First-principles data

EAM (force field) gives Co10NiAg [P3m1] a frequency of the lowest Γ-point optical mode (negative values denote imaginary frequencies) of 32.11 cm^-1.
DFT-PBEsol gives PdNiGe2 [Pmn2_1] a N(E) within ~0.2 eV of EF of 0.307 states/eV per atom.
DFT-PBE gives rock-salt AlN a B0 of 246 GPa. In experiments on AlN (Fm-3m), the bulk modulus is 295 GPa (powder, diamond anvil cell equation of state).
HSE06@PBE predicts that MgCdAlGa3O8 [R3m] has a calculated minimum direct energy gap of 4.154 eV.
rev-vdW-DF2 predicts that FeVN2Cl2 [P-6m2] has a heat of formation of -0.5 eV per atom.
SevenNet-l3i5 (machine-learned potential) gives TiMoC2 [Pmm2] an average volume per atom of 10 A^3/atom.
PBE+SOC gives TaSiC2 [P3m1] a N(E) within ~0.4 eV of EF of 0.341 states/eV per atom.
DFT-r2SCAN gives Cu2NiSe3 [P-6m2] (remark: doubtful: it includes the strain energy of another functional's geometry) a heat of formation of -0.1 eV per atom.